Compound; Symmetry; Theory; V/N [Å³/atom]; experiment
CaTe₂O₅; P2₁/c, no. 14; PBE+D3; 16.8; volume 16.87 Å³/atom (293 K, diffraction)
Mn₃B₄; Immm, no. 71; rev-vdW-DF2; 7.9; volume 8.24 Å³/atom (diffraction)
D023 HfAl3; I4/mmm; rVV10; 17.2; -
ThOS; P4/nmm; B3LYP; 18.3; volume 17.62 Å³/atom (100 K, diffraction)